silicon(II) sulfide in Cmc21, ultrathin sheet, 1-layer slab by DFT-LDA → ionization potential 5.11 eV
Ba3Ru2ZnO9 in P-3m1, neutral V_Ru, 30-atom simulation cell, with respect to the elemental phases by r2SCAN meta-GGA → formation energy 6.74 eV
rhombohedral BiFeO3 in R3c, Sc substituting for Fe, 1 in 8 by HISS → calculated widest gap near the Fermi level 4.200 eV, calculated gap between filled and empty levels 4.200 eV, net spin moment of the cell 5 μB, largest spin moment on one atom 4.156 μB
WMoS3Te in Pm, neutral Mo_W (next to 5 S and 1 Te), 24-atom simulation cell, with respect to the elemental phases by rev-vdW-DF2 → formation energy -0.29 eV
hcp Ni in P63/mmc by PBEsol+SOC → density of states within about 0.2 eV of the Fermi level 1.971 states/eV per atom, largest spin moment on one atom 0.639 μB, largest orbital moment on one atom, in size 0.050 μB [measured: Ni (Fm-3m): ordered moment = 0.6 μB (for Ni, reduced to saturation at 0 K)]
In5GaSb6 in C2 by r2SCAN meta-GGA → shortest distance between two atoms 2.677 Å
CaPtAl, (100) surface slab, ~7 Å thick, outermost Al replaced by Si by HISS+SOC → work function 4.12 eV
HfZr3GaSi in C2 by PET-MAD-S 1.6 (machine-learned potential) → shear modulus (Hill average) 66.21 GPa, Young's modulus (Hill average) 162.7 GPa, highest zone-centre vibration of the computed cell 295.6 cm⁻¹, energy of mixing from Zr4GaSi and Hf4GaSi in the I422 structure 1.129 meV/atom, Poisson's ratio (Hill average) 0.229, longitudinal speed of sound in a polycrystal 4.954 km/s
Ca2HfIr3 in P63/mmc, neutral Hf-on-Ir antisite, 36-atom cell, from the pure elements by SevenNet-0 (machine-learned potential) → formation energy 1.90 eV
A15 Mo3Ge in Pm-3n, Ni substituting for Ge, 1 in 8 by r2SCAN meta-GGA → lattice constant a 4.925 Å, mean distance from the doped site to its 12 nearest neighbours 2.724 Å, change in volume per atom -0.581 %
PtTe2 in P63mc, sheet, 1 layer by HSE06+D3(BJ) → calculated smallest direct gap 1.618 eV [measured: PtTe2 (1T monolayer, P-3m1): band gap = 0.51 eV (monolayer, film, scanning tunneling spectroscopy)]
Mg2CdHg4Te7 in Cm, neutral Te_i, calculated in a cell of 42 atoms by HSE06 hybrid DFT → calculated widest gap near the Fermi level 0.744 eV, calculated gap between filled and empty levels 0.744 eV